Crystal & Space group & System & lab value & Method & Result \\
\hline
AgTl$_2$CsI$_4$ & Cmcm & - & - & r²SCAN+rVV10 & Cs 5p electron count per atom (filled states) 6.0; occupied Cs 5p band center relative to the valence band maximum -8.16 eV; Tl 6s electron count per atom (filled states) 2.0; occupied Tl 6s band center relative to the valence band maximum -4.20 eV; Tl 6p electron count per atom (filled states) 1.0; Ag 4d electron count per atom (filled states) 9.9 \\
CaLaNi2Al4 & Amm2 & - & - & DFT (r2SCAN) & imaginary part of the interband dielectric function at 3 eV 12; imaginary part of the interband dielectric function at 5 eV 7.7 \\
AlFe$_2$Zr$_2$ & Cmmm & - & - & DFT (r2SCAN) & magnetization M 0.65 μ_B/atom \\
Zn$_5$Au$_4$Ca$_2$ & Fmmm & - & - & DFT (r2SCAN) & elastic tensor component C$_{11}$ 117 GPa; elastic tensor component C$_{12}$ 56.2 GPa; elastic tensor component C$_{13}$ 76.3 GPa; elastic tensor component C$_{22}$ 106 GPa; elastic tensor component C$_{23}$ 69.5 GPa; elastic tensor component C$_{33}$ 146 GPa \\
IrCuBiO$_6$ & Pc & - & - & hybrid DFT (HSE06) & calculated direct gap E$_g$^dir 1.30 eV \\
La2Se3 & P21/m & - & La2Se3 (I-43d): cohesive energy 5.11 eV per atom (heats of formation), density 6.32 g/cm³ & r²SCAN+rVV10 & hull distance 76 meV atom⁻¹; cohesive energy (E$_{coh}$) 5.59 eV/atom; crystal density 5.65 g/cc \\
Ca$_2$AsI & R$\bar{3}$m & - & - & r²SCAN+rVV10 shifted to the HSE06 gap & refractive index at 589 nm (E ⊥ c) 2.65; refractive index at 589 nm for light polarized along c 2.59 \\
Zn$_3$P$_6$N$_{12}$Cl & R3m & - & - & DFT (r2SCAN) & volume magnetization μ$_{0M}$ 0.042 T; spin polarization at the Fermi level -95 % \\
CoRh2Ir & I4/mmm & - & - & DFT (r2SCAN) & unscreened free-electron (Drude) plasma energy 4.13 eV; smallest principal Drude plasma energy ħω_p 3.95 eV; localized surface plasmon resonance quality factor −ε$_1$/ε$_2$ at 633 nm 0.69; absorptance averaged over the solar spectrum in the opaque limit 23 %; visible light transmittance of a 10 nm film 9 %; spectral width of the indefinite-permittivity range 0.00 eV \\
Co$_2$AgK$_3$Cl$_8$ & P$\bar{3}$m1 & - & - & hybrid DFT (HSE06) & calculated bandgap 3.96 eV \\
CrFe$_2$Br$_8$ & Cm & - & - & r²SCAN+U+rVV10 shifted to the HSE06 gap & calculated absorption onset relative to the band gap 0.08 eV; absorption threshold for vertical transitions at α = 10 μm⁻¹ 1.50 eV; α at 589 nm (direct transitions only) 9.5 per μm; ideal solar conversion efficiency of a 0.5 micron thick PV cell without phonon-assisted absorption 27.8 % \\
ReEuN$_3$ & C2/c & - & - & DFT (r2SCAN) & first-neighbor distance r(Re–N) 1.75 angstrom; first-neighbor distance r(Eu–N) 2.39 angstrom \\
Ni4ZnSn & C2/m & - & - & DFT (r2SCAN) & imaginary part of the interband dielectric function at 0.5 eV 59; imaginary part of the interband dielectric function at 0.75 eV 37; imaginary part of the interband dielectric function at 1 eV 27; imaginary part of the interband dielectric function at 1.25 eV 22; imaginary part of the interband dielectric function at 1.5 eV 17; imaginary part of the interband dielectric function at 2 eV 11 \\
Ti$_3$ScSb$_2$ & I4mm & Mössbauer signal from 121Sb nuclei & - & DFT (r2SCAN) & site-averaged isomer shift δ$_{IS}$ (rel. to InSb) 2.22 mm/s \\
LiScNiPb & F-43m & - & - & DFT (r2SCAN) & Bader volume averaged over Li sites 3.3 Å3; Bader volume averaged over Sc sites 12.3 Å3; Bader volume averaged over Ni sites 19.3 Å3; Bader volume averaged over Pb sites 30.1 Å3 \\
PtGd$_2$RaO$_5$ & P4/mbm & Mössbauer signal from 155Gd nuclei & - & DFT (r2SCAN) & Gd Mössbauer isomer shift with respect to a source in SmPd$_3$ 0.57 mm/s; e²qQ for Gd 5.16 mm/s; V$_{zz}$ at the Gd nucleus 11.7 ×10²¹ V/m²; η$_Q$(Gd) 0.17 \\
Ca4NH5 & Immm & - & - & r²SCAN shifted to the HSE06 gap & n$_∞$ 1.95; electronic part of the relative permittivity (ε$_{el}$) 3.80; RI at 589 nm 2.05; optical birefringence (λ → ∞) 0.028; birefringence (λ = 589 nm) 0.045; absorption threshold for vertical transitions at α = 1 μm⁻¹ 3.06 eV \\
NiPdSe4 & P2/m & - & - & r²SCAN+rVV10 & real part of the dielectric function at 633 nm -7.7; imaginary dielectric function ε$_2$(633 nm) 27 \\
OsPuB$_2$ & Pnma & - & - & DFT (r2SCAN) & magnetization M 1.05 μ_B/atom \\
AgPt$_2$Pd$_8$ & C2/m & - & - & DFT (r2SCAN) & density of states at the Fermi energy including spin-orbit interaction 1.43 per eV per atom \\
CaAg2V4O12 & P4/nbm & - & - & DFT (r2SCAN) & energy spacing of the two uppermost valence bands 0.00 eV \\
ZrBrCl2 & Amm2 & - & - & r²SCAN+rVV10 & first-neighbor distance r(Zr–Cl) 2.53 angstrom; first-neighbor distance r(Zr–Br) 2.67 angstrom \\
stannite CuZn2GaSe4 & I-42m & - & - & DFT (r2SCAN) & m*$_{DOS}$ (electrons) 0.11 m_0; conduction band effective density of states N$_c$ at room temperature 9.3e+17 per cm³; gap to the next-higher conduction band 1.44 eV; effective mass of a hole (m*$_h$) 0.81 m_0; hole density-of-states effective mass 1.1 m_0; effective valence band density of states (300 K) 2.8e+19 per cm³ \\
InO$_3$H$_3$ & R$\bar{3}$ & - & InO3H3 (cubic, Im-3): band gap 4.99 eV (powder, UV-vis diffuse reflectance) & r²SCAN with spin–orbit coupling & r2SCAN band gap with spin-orbit coupling 3.57 eV \\
BiGdO$_3$ & R$\bar{3}$ & - & BiGdO3 (fluorite-type cubic, Fm-3m): band gap 2.25 eV (powder, UV-Vis diffuse reflectance) & hybrid DFT (HSE06) & calculated direct gap E$_g$^dir 3.89 eV; calculated E$_g$ (with SOC) 3.68 eV \\
Ag$_3$IrY$_4$ & R$\bar{3}$m & - & - & DFT (r2SCAN) & imaginary part of the interband dielectric function at 3 eV 8.4; imaginary part of the interband dielectric function at 5 eV 7.7 \\
C$_9$H$_{10}$EuNO$_{12}$ & P$\bar{1}$ & - & - & r²SCAN+rVV10 & magnetization M 0.18 μ_B/atom \\
C$_{16}$H$_{10}$CdN$_4$O$_4$S$_2$ & P$\bar{1}$ & - & - & r²SCAN with spin–orbit coupling & valence-band spin splitting 0.00 meV; k-linear spin-splitting coefficient of the valence band 0.00 eV Å; spin splitting Δ$_{CB}$ 0.00 meV; conduction-band spin-splitting constant α 0.00 eV Å \\
In$_2$Rh$_4$Mg$_2$B & I4/mmm & - & - & DFT (r2SCAN) & unscreened plasma frequency 5.17 eV; Fermi velocity v$_F$ (rms) 7.75 ×10⁵ m/s; electrical resistivity times electron MFP 14.8 ×10⁻¹⁶ Ω m²; ω$_p$,min 4.42 eV; Drude plasma energy (maximum over directions) 6.43 eV; ρλ along the most favorable axis 10.1 ×10⁻¹⁶ Ω m² \\
Cu$_2$MgLa & R$\bar{3}$m & - & - & DFT (r2SCAN) & orbital-resolved DOS at E$_F$ for La 5d (eV⁻¹ per La atom) 1.52; orbital-resolved DOS at E$_F$ for La 4f (eV⁻¹ per La atom) 0.12; orbital-resolved DOS at E$_F$ for Cu 3d (eV⁻¹ per Cu atom) 0.086 \\
ZrYSbO$_6$ & P$\bar{3}$1c & - & - & DFT (r2SCAN) & V$_{zz}$ at the Y nucleus 0.30 ×10²¹ V/m²; η$_Q$(Y) 0.00; V$_{zz}$ at the Zr nucleus 8.08 ×10²¹ V/m²; η$_Q$(Zr) 0.00; Zr quadrupolar coupling magnitude 34.4 MHz; position of the highest-frequency peak in the zirconium NQR spectrum 10.3 MHz \\
UPa$_3$K$_4$N$_8$ & R$\bar{3}$m & - & - & DFT (r2SCAN) & calculated E$_g$ (with SOC) 1.02 eV \\